{"compound": "WReB4", "space_group": "Pmm2", "method": "DFT-r2SCAN", "G-modulus [GPa]": 246.8, "elastic modulus (E) [GPa]": 593}
{"compound": "Li₃BiO₃", "space_group": "R-3", "method": "DFT-r2SCAN", "ΔHf [eV atom⁻¹]": -1.7}
{"compound": "Lu2U4O13", "space_group": "C2/m", "method": "DFT-r2SCAN", "V/N [Å³ per atom]": 12}
{"compound": "KAlW₂O₈", "space_group": "P-3m1", "method": "DFT-r2SCAN", "density ρ [g cm⁻³]": 4.96, "ΔE vs. competing phases [meV/atom]": 11, "E_coh per atom [eV atom⁻¹]": 6.15}
{"compound": "CoMnSe2", "space_group": "P-3m1", "method": "r²SCAN+rVV10", "V/N [Å³ per atom]": 18}
{"compound": "KHSO₄", "space_group": "P2₁/m", "measured": "KHSO4 (Pbca): volume 13.96 Å³/atom (294 K, diffraction)", "method": "r²SCAN+rVV10", "V/N [Å³ per atom]": 13}
{"compound": "LiMnFeF₆", "space_group": "R3", "method": "DFT-HSE06", "theoretical band gap [eV]": 3.2}
{"compound": "Hf2Mo3Os", "space_group": "P63/mmc", "method": "DFT-r2SCAN", "G-modulus [GPa]": 72, "elastic modulus (E) [GPa]": 195}
{"compound": "LiVF₃", "space_group": "Pmn2₁", "method": "r²SCAN+U", "density ρ [g cm⁻³]": 3.36}
{"compound": "RhPt₃Zn₄", "space_group": "Im-3m", "method": "DFT-PBE", "ΔHf [eV atom⁻¹]": -0.5}
{"compound": "Rb₂MgBr₄", "space_group": "I4/mmm", "method": "DFT-r2SCAN", "density ρ [g cm⁻³]": 3.55, "ΔE vs. competing phases [meV/atom]": 3, "E_coh per atom [eV atom⁻¹]": 3.10}
{"compound": "Rb₂NiBr₆", "space_group": "Fm-3m", "method": "r²SCAN+rVV10", "density ρ [g cm⁻³]": 4.50, "E_coh per atom [eV atom⁻¹]": 2.78}
{"compound": "ThVN₃", "space_group": "R3c", "method": "DFT-r2SCAN", "V/N [Å³ per atom]": 12}
{"compound": "Rb₂SnI₄", "space_group": "Cmce", "method": "DFT-HSE06", "theoretical band gap [eV]": 1.5}
{"compound": "LaTe2", "space_group": "Pnma", "measured": "LaTe2 (Fe2As structure, P4/nmm): density 6.82 g/cm³", "method": "DFT-PBE", "density ρ [g cm⁻³]": 6.72, "ΔE vs. competing phases [meV/atom]": 130, "E_coh per atom [eV atom⁻¹]": 4.29, "DOS at EF [per eV per atom]": 0.97}
{"compound": "Tl₁₀SeI₈", "space_group": "P1", "method": "DFT-PBE", "density ρ [g cm⁻³]": 5.90, "ΔE vs. competing phases [meV/atom]": 30, "E_coh per atom [eV atom⁻¹]": 2.35}
{"compound": "KAgBr₂", "space_group": "Cmcm", "method": "HSEsol", "net spin moment [Bohr magnetons per atom]": 0.0}
{"compound": "LuCd2NbO6", "space_group": "R3", "method": "r²SCANh", "theoretical smallest valence-to-conduction band separation at the same k-point [eV]": 4.53, "density ρ [g cm⁻³]": 7.49, "ΔE vs. competing phases [meV/atom]": 42}
{"compound": "CuMnO(PO₄)", "space_group": "C2/c", "method": "DFT-r2SCAN", "density ρ [g cm⁻³]": 4.38, "E_coh per atom [eV atom⁻¹]": 4.99}
{"compound": "K₄PdS₃", "space_group": "Immm", "method": "optB86b-vdW", "density ρ [g cm⁻³]": 2.87}
{"compound": "Ba2EuI4Br2", "space_group": "P-1", "method": "DFT-PBE", "largest local moment [μ_B]": 6.88, "spontaneous magnetization [T]": 0.17, "energy by which FM order is favored over the best competing order [meV per magnetic atom]": 0.0}
{"compound": "OsSi₄As₃P", "space_group": "P1", "method": "DFT-r2SCAN", "ΔE vs. competing phases [meV/atom]": 28}
{"compound": "NaMnO₂", "space_group": "Cmmm", "measured": "NaMnO2 (β, Pmmn): density 4.2 g/cm³", "method": "DFT-r2SCAN", "density ρ [g cm⁻³]": 4.33, "ΔE vs. competing phases [meV/atom]": 36, "E_coh per atom [eV atom⁻¹]": 4.54}
{"compound": "TaI3Br", "space_group": "C2", "method": "DD-r²SCANH with spin-orbit coupling", "difference between the lowest direct and fundamental band gaps (E_dir − Eg) in DD-r2SCANH [eV]": 0.00}
{"compound": "MnSnF₆", "space_group": "R-3", "measured": "volume 14.93 Å³/atom (diffraction)", "method": "r²SCAN+U", "V/N [Å³ per atom]": 14}
{"compound": "RbKO", "space_group": "P-43m", "method": "DFT-r2SCAN", "r2SCAN-calculated ε_inf": 3.10}
{"compound": "MoRuGe", "space_group": "Pnma", "method": "DFT-r2SCAN", "G-modulus [GPa]": 95, "elastic modulus (E) [GPa]": 249}
{"compound": "Gd₂PdPt₃Ge₄", "space_group": "P-4m2", "method": "DFT-r2SCAN", "ΔHf [eV atom⁻¹]": -0.9}
{"compound": "CoICl", "space_group": "Cc", "method": "a study of an altermagnet's splitting in HSE06 (with r²SCAN's k-mesh correction)", "remark": "from a coarse k-mesh", "mean AM spin splitting at the HSE06 level [eV]": 0.078}
{"compound": "LiCuFeF₆", "space_group": "Pc", "method": "DFT-r2SCAN", "remark": "the magnetic order is undecided", "largest local moment [μ_B]": 3.96, "spontaneous magnetization [T]": 0.47, "energy by which FM order is favored over the best competing order [meV per magnetic atom]": 1}
{"compound": "GdRh", "space_group": "Pm-3m", "method": "DFT-PBE", "incompressibility [GPa]": 104}
{"compound": "LiLu2NbO6", "space_group": "P21/c", "method": "DFT-HSE06", "V/N [Å³ per atom]": 12}